compound & space group & case & functional & remark & result & experiment \\
\hline
W$_2$Mo$_2$Te$_7$Se & - & 2D sheet & PBE & doubtful & E$_{vac}$ − E$_F$ 4.51 eV & - \\
IrNiGaBi (100) & Pmn2$_1$ & 7.8 Å thick film & WC & - & average DOS within approximately ±0.2 eV of the Fermi level 0.547 states/eV per atom & - \\
LiCdPtSn & F$\bar{4}$3m & - & r²SCAN & - & average DOS within approximately ±0.4 eV of the Fermi level 0.248 states/eV per atom & - \\
GeSi$_2$ & Imm2 & neutral Ge antisite on the Si site (GeSi) (next to 4 Si), in the silicon-rich limit, using a cell of 30 atoms & r²SCAN & - & E$_{form}$ 0.00 eV & - \\
WMo (100) & Cmmm & 11.1 Å thick film & PBE & - & E$_{surf}$ 3.60 J/m2 & - \\
face-centered cubic Rh (110) & - & 6.7 Å thick film & LDA & doubtful: it includes the strain energy of another functional's geometry & E$_{surf}$ 3.00 J/m2 & - \\
PbCrO$_4$ (010) & Cmmm & 10.1 Å thick film & PBEsol & - & computed bandgap 0.00 eV & bulk PbCrO4 (monazite, monoclinic P21/n, P21/c): band gap = 2.3 eV (optical absorption) \\
1T-VS$_2$ & - & - & r2SCAN+D3(BJ) & - & cell length a 3.176 Å; c-axis length 5.782 Å; crystallographic density D$_x$ 3.784 g/cc; avg. NN distance r$_{NN}$ 2.335 Å; average interlayer spacing 5.782 Å & a = 3.22, c = 5.75 Å \\
Al3PAs2 & P3m1 & (11-20) surface, 7.9 Å film & PBEsol & - & computed bandgap 1.11 eV & - \\
ZrPtS2Se2 & P3m1 & Y substituting for Zr, 1 in 4 & PET-OMat-S (machine-learned potential) & doubtful: it includes the strain energy of another functional's geometry & substitution energy E$_{sub}$ -0.02 eV & - \\
tetragonal scheelite BiVO$_4$ & I4$_1$/a & - & PBEsol & - & computed bandgap 2.00 eV & - \\
NiSi$_3$P$_4$ & I$\bar{4}$2m & neutral P interstitial (P$_{\mathrm{i}}$), 32 atoms per supercell, pure elements as reference & r²SCAN & - & E$_{form}$ 3.28 eV & - \\
Si$_3$C$_2$Ge & P2$_1$ & P dopant on a C site (PC) (site 1 of 2), site fraction 1/8 & PBE & - & cell length a 3.367 Å; length of lattice vector b 5.633 Å; c-axis length 9.101 Å; ⟨d⟩ from the doped site to its 4 NNs 2.243 Å; relative change in volume per atom 5.686 % & - \\
HfZrCN & R3m & (11-20) surface, 6.5 Å film & PBE & - & E$_{vac}$ − E$_F$ 3.35 eV & - \\
Cd5S3Se2 & R3m & (11-20) surface, 4.2 Å film & PBEsol & - & electron affinity 3.86 eV & - \\
ReTe$_2$ (001) & Pa$\bar{3}$ & 13.1 Å thick film & PBE & doubtful: it includes the strain energy of another functional's geometry & E$_{surf}$ 0.61 J/m2 & - \\